Simulation summary

crystal & symmetry & system & experimental value & functional & calculated Eg [eV] \\
\hline
In3AlGa2P3As3 & P31m & ε_biax = +1% in the (0001) plane & - & HSEsol & 0.6 \\
In3Se2S & - & 2D sheet & - & PBEsol & 1.4 \\
BiSbS3 & - & sheet & - & r²SCAN & 1.1 \\
LaYTi2O6 & P4/mmm & on the lattice of LaYAl2O6 & - & r2SCAN+rVV10 & 0.0 \\
HfSnSe4 & Pmn21 & at p = 20 GPa & - & revTPSS & 0.0 \\
Sn2GeSiO8 & P2/m & - & - & r2SCAN+D3(BJ) & 2.4 \\
MoCo9 & P-6m2 & ε_biax = +1.6% in the (0001) plane & - & r²SCAN & 0.0 \\
Co4GeSi & Pmc21 & - & - & PBEsol & 0.0 \\
SrPbO2 & Pma2 & - & - & PBEsol & 1.1 \\
InGa3Al2N6 & P-4m2 & ε_biax = -2.25% in the (110) plane & - & HSE06@PBE & 2.6 \\
W3Mo & R-3m & - & - & vdW-DF-C09 & 0.0 \\
hcp elemental cadmium & P63/mmc & at p = 1.5 GPa & Cd (P63/mmc) at ambient pressure: band gap 0 eV (a metal, no gap) & PBEsol & 0.0 \\
ordered In0.25Sc0.75N & Pmn21 & at the lattice parameters of InGa3N4 & - & PBEsol & 3.1 \\
BiSbSe2Te & - & 2D sheet, +4% uniaxial strain along the shortest lattice vector & - & HSE06 & 1.1 \\
Ge2SbGaTe5 & P3m1 & +2.4% biaxial strain in the (0001) plane & - & rev-vdW-DF2 & 0.0 \\
Pb2SnTiO6 & Pmm2 & - & - & r2SCAN0 & 4.1 \\
TiPtSi & F-43m & - & - & GW (G0W0@PBEsol) & 1.3 \\
GeO2 (germanium(IV) oxide) & Cc & - & GeO2 (rutile, P42/mnm): band gap 4.68 eV & PBE0@PBE & 5.8 \\
InScO3 & P63/mmc & ε_biax = +1.5% in the (0001) plane & - & HSE06 & 3.8 \\
Fe2PtNi & P3m1 & at the lattice parameters of Ru2PtNi & - & PBEsol & 0.0 \\
InGa3PAs3 & Pm & under uniaxial strain of -0.75% in the [010] direction & - & PBE0@PBE & 1.6 \\
Rb2PbSnBr6 & P4/mmm & - & - & HSE06@PBE & 1.6 \\
Ag4PdNiSn2 & Pm & - & - & PBE+rVV10L & 0.0 \\
cubic PbTiO3 & Pm-3m & started as Pmmm & - & BLYP & 1.7 \\